formula & symmetry & case & functional & remark & result & experimental value \\
\hline
ZnMgSe$_{2}$ & I$\bar{4}$2d & - & HSE06 & - & theoretical energy gap 2.97 eV & - \\
MnCdTe$_{2}$ & Pmm2 & - & PBE0 & not the ground state & total magnetic moment per atom 1.25 μ_B/atom & - \\
TiIn$_{2}$MgO$_{6}$ & R3 & - & LDA & - & mean atomic volume 11.1 A^3/atom & - \\
zinc selenide (ZnSe) & R3m & (0001) plane strained biaxially by -1% & PET-OMat-S (machine-learned potential) & without LO-TO splitting & maximum zone-center phonon frequency (no LO-TO splitting) 228 1/cm & unstrained ZnSe (zinc blende, F-43m): highest zone-centre phonon 205 cm⁻¹ (powder, 300 K, Raman scattering) \\